Compound; Space group; System; Method; Atomic volume [Å^3/atom]; experimental value
marcasite FeS2; Pnnm; at 4 GPa; r2SCAN meta-GGA; 13; FeS2 (Pnnm) at ambient pressure: volume = 13.61 Å³/atom (diffraction)
hexagonal nickel monosilicide (NiSi); P63/mmc, #194; -; GGA-PBEsol; 15; NiSi (Pnma): volume = 12.10 Å³/atom (diffraction)
LiAg2NbSe2S2; P2; -; r2SCAN meta-GGA; 29; -
tetragonal silver calcium tin selenide (Ag2CaSnSe4); I-42m, #121; -; HISS; 29; -